{"compound": "PbBeZn2S4", "space_group": "P3m1, no. 156", "method": "PET-OMat-S (machine-learned potential)", "cell volume per atom [Å^3/atom]": 21.6}
{"compound": "V2TiWS8", "space_group": "Pmm2, no. 25", "method": "HISS", "largest on-site spin moment [Bohr magnetons]": 1.235}
{"compound": "PbSbO2I", "space_group": "Cmcm, no. 63", "method": "DD-r2SCANH", "computed band gap E_g [eV]": 2.98, "measured": "PbSbO2I (alloy, I4/mmm): band gap 2.48 eV (UV/Vis diffuse reflectance)"}
{"compound": "ScGa2AlO6", "space_group": "C2/m, no. 12", "method": "DD-r2SCANH", "computed band gap E_g [eV]": 4.51}
{"compound": "TaPt3", "space_group": "Pm-3m, no. 221", "method": "WC", "cell volume per atom [Å^3/atom]": 15.5, "measured": "TaPt3 (Pmmn): volume 15.39 Å³/atom (diffraction)"}
{"compound": "KCdYF6", "space_group": "P312, no. 149", "method": "PET-MAD-S 1.6 (machine-learned potential)", "cell volume per atom [Å^3/atom]": 18.3}
{"compound": "Na2HgCl4", "space_group": "Cmmm, no. 65", "method": "r²SCAN", "highest Γ-point phonon frequency of the simulation cell [cm⁻¹]": 209.3}
{"compound": "Mg3Ga2O6", "space_group": "R3m", "method": "GGA-PBEsol", "bulk modulus B_0 [GPa]": 151}